Calculated properties

In experiments on BiI3 (R-3), the formation enthalpy is -150.6 kJ/mol (298.15 K, quoted from Cubicciotti). Calculations on rhombohedral BiI3 with PBE+D3(BJ) yield a ΔH_f of -0.79 eV atom⁻¹.
Calculations on a 2D sheet of Sb4SSe2Te3 (No. 8) (1 ML) with PBE+D3(BJ) yield a ΔH_f of -0.15 eV atom⁻¹.
Calculations on ordered Mg0.8Cd0.2S (No. 160) with MACE-MPA-0 (machine-learned potential) yield a ΔH_f of -1.26 eV atom⁻¹.
With PET-OMAD-S (machine-learned potential), we obtain for Zr3SnC4 (No. 215) a ΔH_f of 0.10 eV atom⁻¹.